DFT results

Formula; Space group; Method; Result; observed
ScNiSi2; Immm, orthorhombic; DFT (r2SCAN); "bare conduction-electron plasma energy E_p 3.77 eV; smallest principal Drude plasma energy ħω_p 2.98 eV; lowest plasmon energy 18.12 eV; α_s (opaque sample) 47 %; luminous transmittance of a 10 nm thick film 23 %; width of the energy range where the principal components of Re ε differ in sign 0.00 eV"; -
TiSbS4; P2/m, monoclinic; r2SCAN+rVV10; "bare conduction-electron plasma energy E_p 2.78 eV; smallest principal Drude plasma energy ħω_p 0.66 eV; lowest plasmon energy 0.88 eV; onset of interband transitions 0.85 eV; optical transparency window width ΔE above the plasmon 0.00 eV; α_s (opaque sample) 66 %"; -
ordered Ba0.5Ca0.5Pd2In; P-6m2, hexagonal; DFT (r2SCAN); "bare conduction-electron plasma energy E_p 5.16 eV; smallest principal Drude plasma energy ħω_p 3.27 eV; lowest plasmon energy 9.19 eV; negative of the ratio of the real to the imaginary part of the permittivity at 633 nm 0.37; α_s (opaque sample) 36 %; luminous transmittance of a 10 nm thick film 44 %"; -
NbVCP; P-6m2, hexagonal; DFT (r2SCAN); "bare conduction-electron plasma energy E_p 4.10 eV; smallest principal Drude plasma energy ħω_p 4.04 eV; lowest plasmon energy 22.37 eV; α_s (opaque sample) 44 %; luminous transmittance of a 10 nm thick film 24 %; width of the energy range where the principal components of Re ε differ in sign 0.00 eV"; -
Y3RuAg; C2/m, monoclinic; DFT (r2SCAN); "bare conduction-electron plasma energy E_p 2.46 eV; smallest principal Drude plasma energy ħω_p 2.29 eV; lowest plasmon energy 11.54 eV; α_s (opaque sample) 44 %; luminous transmittance of a 10 nm thick film 27 %; width of the energy range where the principal components of Re ε differ in sign 0.00 eV"; -
moncheite (platinum ditelluride); -; r2SCAN+rVV10; "bare conduction-electron plasma energy E_p 4.12 eV; smallest principal Drude plasma energy ħω_p 4.00 eV; lowest plasmon energy 19.28 eV; negative of the ratio of the real to the imaginary part of the permittivity at 633 nm 0.07; α_s (opaque sample) 38 %; luminous transmittance of a 10 nm thick film 16 %"; plasma energy = 3.43 eV (in the basal plane, 10 K, Drude-Lorentz fit to infrared conductivity)
Y6GaAs2Se3; C2/m, monoclinic; DFT (r2SCAN); "bare conduction-electron plasma energy E_p 3.09 eV; smallest principal Drude plasma energy ħω_p 2.87 eV; lowest plasmon energy 16.11 eV; α_s (opaque sample) 62 %; luminous transmittance of a 10 nm thick film 55 %; width of the energy range where the principal components of Re ε differ in sign 0.00 eV"; -
Mo5B3; I4/mcm, tetragonal; DFT (r2SCAN); "bare conduction-electron plasma energy E_p 5.67 eV; smallest principal Drude plasma energy ħω_p 5.47 eV; negative of the ratio of the real to the imaginary part of the permittivity at 633 nm 0.42; α_s (opaque sample) 33 %; luminous transmittance of a 10 nm thick film 26 %; width of the energy range where the principal components of Re ε differ in sign 0.00 eV"; -
Y6Pd2Au; Immm, orthorhombic; DFT (r2SCAN); "bare conduction-electron plasma energy E_p 1.39 eV; smallest principal Drude plasma energy ħω_p 1.26 eV; lowest plasmon energy 11.46 eV; negative of the ratio of the real to the imaginary part of the permittivity at 633 nm 0.23; α_s (opaque sample) 42 %; luminous transmittance of a 10 nm thick film 28 %"; -
CrMn2Ir; P4/mmm, tetragonal; DFT (r2SCAN); "bare conduction-electron plasma energy E_p 4.24 eV; smallest principal Drude plasma energy ħω_p 3.62 eV; lowest plasmon energy 19.15 eV; α_s (opaque sample) 46 %; luminous transmittance of a 10 nm thick film 20 %; width of the energy range where the principal components of Re ε differ in sign 0.00 eV"; -
Ti2PdSi2; P4/mbm, tetragonal; DFT (r2SCAN); "bare conduction-electron plasma energy E_p 2.23 eV; smallest principal Drude plasma energy ħω_p 1.97 eV; lowest plasmon energy 18.91 eV; α_s (opaque sample) 47 %; luminous transmittance of a 10 nm thick film 26 %; width of the energy range where the principal components of Re ε differ in sign 0.00 eV"; -
CaLa3N4; Pm-3m, cubic; DFT (r2SCAN); "bare conduction-electron plasma energy E_p 3.36 eV; lowest plasmon energy 11.73 eV; α_s (opaque sample) 71 %; luminous transmittance of a 10 nm thick film 70 %; average interband contribution to Im(ε) in the 800–2500 nm range 1.8"; -
Ni4PdN; C2/c, monoclinic; DFT (r2SCAN); "bare conduction-electron plasma energy E_p 2.44 eV; smallest principal Drude plasma energy ħω_p 1.98 eV; negative of the ratio of the real to the imaginary part of the permittivity at 633 nm 0.28; α_s (opaque sample) 37 %; luminous transmittance of a 10 nm thick film 24 %; width of the energy range where the principal components of Re ε differ in sign 0.00 eV"; -
CaMg5Rh6; Immm; DFT (r2SCAN); "bare conduction-electron plasma energy E_p 5.60 eV; smallest principal Drude plasma energy ħω_p 5.37 eV; lowest plasmon energy 14.73 eV; negative of the ratio of the real to the imaginary part of the permittivity at 633 nm 0.49; α_s (opaque sample) 32 %; luminous transmittance of a 10 nm thick film 36 %"; -
Au2TiAl; Fm-3m, cubic; DFT (r2SCAN); "bare conduction-electron plasma energy E_p 4.61 eV; lowest plasmon energy 11.70 eV; α_s (opaque sample) 48 %; luminous transmittance of a 10 nm thick film 32 %; average interband contribution to Im(ε) in the 800–2500 nm range 25"; -
Hf2Ni2Be15; R-3m, rhombohedral; DFT (r2SCAN); "bare conduction-electron plasma energy E_p 3.68 eV; smallest principal Drude plasma energy ħω_p 3.44 eV; lowest plasmon energy 19.58 eV; negative of the ratio of the real to the imaginary part of the permittivity at 633 nm 0.43; α_s (opaque sample) 37 %; luminous transmittance of a 10 nm thick film 31 %"; -
CaAgIn5; P4/mmm, tetragonal; DFT (r2SCAN); "bare conduction-electron plasma energy E_p 6.55 eV; smallest principal Drude plasma energy ħω_p 5.71 eV; lowest plasmon energy 11.30 eV; negative of the ratio of the real to the imaginary part of the permittivity at 633 nm 1.2; α_s (opaque sample) 22 %; luminous transmittance of a 10 nm thick film 22 %"; -
AuSn2S; R-3m, rhombohedral; DFT (r2SCAN); "bare conduction-electron plasma energy E_p 6.32 eV; smallest principal Drude plasma energy ħω_p 6.17 eV; lowest plasmon energy 11.88 eV; negative of the ratio of the real to the imaginary part of the permittivity at 633 nm 0.30; α_s (opaque sample) 31 %; luminous transmittance of a 10 nm thick film 15 %"; -
BaMg2Pb2; P4/nmm; DFT (r2SCAN); "bare conduction-electron plasma energy E_p 4.27 eV; smallest principal Drude plasma energy ħω_p 0.73 eV; lowest plasmon energy 10.76 eV; α_s (opaque sample) 46 %; luminous transmittance of a 10 nm thick film 19 %; width of the energy range where the principal components of Re ε differ in sign 0.83 eV"; -
Ga7Sn; I4/mmm, tetragonal; DFT (r2SCAN); "bare conduction-electron plasma energy E_p 11.23 eV; smallest principal Drude plasma energy ħω_p 10.75 eV; lowest plasmon energy 13.55 eV; negative of the ratio of the real to the imaginary part of the permittivity at 633 nm 2.5; α_s (opaque sample) 9 %; luminous transmittance of a 10 nm thick film 8 %"; -
Sr3Ge4; Immm, orthorhombic; DFT (r2SCAN); "bare conduction-electron plasma energy E_p 3.47 eV; smallest principal Drude plasma energy ħω_p 1.95 eV; lowest plasmon energy 12.67 eV; α_s (opaque sample) 56 %; luminous transmittance of a 10 nm thick film 42 %; width of the energy range where the principal components of Re ε differ in sign 0.00 eV"; -
Ca6TaO8; Fm-3m, cubic; DFT (r2SCAN); "bare conduction-electron plasma energy E_p 2.09 eV; lowest plasmon energy 1.15 eV; optical transparency window width ΔE above the plasmon 0.32 eV; α_s (opaque sample) 83 %; luminous transmittance of a 10 nm thick film 98 %; average interband contribution to Im(ε) in the 800–2500 nm range 0.63"; -
Y2AgZn3Al4; P-4m2, tetragonal; DFT (r2SCAN); "bare conduction-electron plasma energy E_p 4.89 eV; smallest principal Drude plasma energy ħω_p 4.76 eV; lowest plasmon energy 13.42 eV; α_s (opaque sample) 41 %; luminous transmittance of a 10 nm thick film 20 %; width of the energy range where the principal components of Re ε differ in sign 0.00 eV"; -
Sc3Pt2Zn; P-3m1, trigonal; DFT (r2SCAN); "bare conduction-electron plasma energy E_p 4.12 eV; smallest principal Drude plasma energy ħω_p 3.82 eV; lowest plasmon energy 12.81 eV; negative of the ratio of the real to the imaginary part of the permittivity at 633 nm 0.63; α_s (opaque sample) 40 %; luminous transmittance of a 10 nm thick film 56 %"; -
TiCu2Zn3; P63/mmc, hexagonal; DFT (r2SCAN); "bare conduction-electron plasma energy E_p 4.40 eV; smallest principal Drude plasma energy ħω_p 4.10 eV; lowest plasmon energy 13.67 eV; negative of the ratio of the real to the imaginary part of the permittivity at 633 nm 0.20; α_s (opaque sample) 43 %; luminous transmittance of a 10 nm thick film 36 %"; -
Hf2IrAl3; P63/mmc, hexagonal; DFT (r2SCAN); "bare conduction-electron plasma energy E_p 3.44 eV; smallest principal Drude plasma energy ħω_p 2.34 eV; lowest plasmon energy 18.61 eV; α_s (opaque sample) 47 %; luminous transmittance of a 10 nm thick film 24 %; width of the energy range where the principal components of Re ε differ in sign 0.00 eV"; -
Sc2Au4Zn5; Fmmm, orthorhombic; DFT (r2SCAN); "bare conduction-electron plasma energy E_p 2.67 eV; smallest principal Drude plasma energy ħω_p 2.60 eV; lowest plasmon energy 11.29 eV; negative of the ratio of the real to the imaginary part of the permittivity at 633 nm 0.27; α_s (opaque sample) 39 %; luminous transmittance of a 10 nm thick film 26 %"; -
ZrTaRu2; P4/mmm, tetragonal; DFT (r2SCAN); "bare conduction-electron plasma energy E_p 5.30 eV; lowest plasmon energy 13.00 eV; α_s (opaque sample) 44 %; luminous transmittance of a 10 nm thick film 19 %; width of the energy range where the principal components of Re ε differ in sign 0.00 eV; average interband contribution to Im(ε) in the 800–2500 nm range 27"; -
Nd2Re3B6; C2/c; DFT (r2SCAN); "bare conduction-electron plasma energy E_p 2.30 eV; smallest principal Drude plasma energy ħω_p 1.86 eV; lowest plasmon energy 18.77 eV; α_s (opaque sample) 50 %; luminous transmittance of a 10 nm thick film 23 %; width of the energy range where the principal components of Re ε differ in sign 0.00 eV"; -
YScCTe; P-3m1, trigonal; DFT (r2SCAN); "bare conduction-electron plasma energy E_p 2.02 eV; smallest principal Drude plasma energy ħω_p 0.91 eV; lowest plasmon energy 0.65 eV; optical transparency window width ΔE above the plasmon 0.00 eV; α_s (opaque sample) 63 %; luminous transmittance of a 10 nm thick film 38 %"; -
Pt3Sn2Ge2; C2/m; DFT (r2SCAN); "bare conduction-electron plasma energy E_p 5.37 eV; smallest principal Drude plasma energy ħω_p 4.53 eV; lowest plasmon energy 15.86 eV; negative of the ratio of the real to the imaginary part of the permittivity at 633 nm 0.40; α_s (opaque sample) 34 %; luminous transmittance of a 10 nm thick film 21 %"; -
Ca2Ni3Sn2; Pmma, orthorhombic; DFT (r2SCAN); "bare conduction-electron plasma energy E_p 2.93 eV; smallest principal Drude plasma energy ħω_p 1.33 eV; lowest plasmon energy 12.86 eV; negative of the ratio of the real to the imaginary part of the permittivity at 633 nm 0.23; α_s (opaque sample) 43 %; luminous transmittance of a 10 nm thick film 33 %"; -